r2SCAN predicts that Ga5B3N6As2 [P3m1] (remark: without LO-TO splitting) has a highest optical phonon frequency at Γ of 1070 cm^-1. PET-MAD-S 1.6 (machine-learned potential) predicts that CdIn3Mg2Sc6 [C2/m, No. 12] (+1.2% biaxial strain in the (100) plane) (remark: without LO-TO splitting) has a highest optical phonon frequency at Γ of 281 cm^-1. PBEsol predicts that Ta3Mg [P4/mmm] (remark: without LO-TO splitting) has a highest optical phonon frequency at Γ of 284 cm^-1. PBEsol predicts that AlBGa2P4 [P3m1, No. 156] (+1.5% biaxial strain in the (10-10) plane) (remark: without LO-TO splitting) has a highest optical phonon frequency at Γ of 670 cm^-1. PBEsol predicts that Co5Nb [P-62m, No. 189] (remark: without LO-TO splitting) has a highest optical phonon frequency at Γ of 286 cm^-1. PBEsol gives NiO6P2 [C2/m, No. 12] (on the lattice of NiV2O6) (remark: without LO-TO splitting) a highest optical phonon frequency at Γ of 1200 cm^-1. r2SCAN gives AuB4Ba2Pt2Rh [C222, No. 21] (remark: without LO-TO splitting) a highest optical phonon frequency at Γ of 577 cm^-1. PBEsol predicts that Ba2InO3Cl [P4/nmm] (remark: without LO-TO splitting) has a highest optical phonon frequency at Γ of 567 cm^-1. PET-MAD-S 1.6 (machine-learned potential) gives HfRu2Sb2 [I4/mmm, No. 139] (remark: without LO-TO splitting) a highest optical phonon frequency at Γ of 288 cm^-1. r2SCAN predicts that Hg3Se2SnTe2 [Fmm2, No. 42] (remark: without LO-TO splitting) has a highest optical phonon frequency at Γ of 131 cm^-1. PBEsol predicts that Ag2SrZn [R3m, No. 160] (remark: without LO-TO splitting) has a highest optical phonon frequency at Γ of 173 cm^-1. PET-OMAD-S+D3(BJ) (machine-learned potential) predicts that alpha-O2Pb [Pbcn, No. 60] (+1% uniaxial strain along [100], other dimensions held) (remark: without LO-TO splitting) has a highest optical phonon frequency at Γ of 591 cm^-1. Measurements on unstrained O2Pb (P42/mnm) find a highest zone-centre phonon of 653 cm⁻¹ (Raman).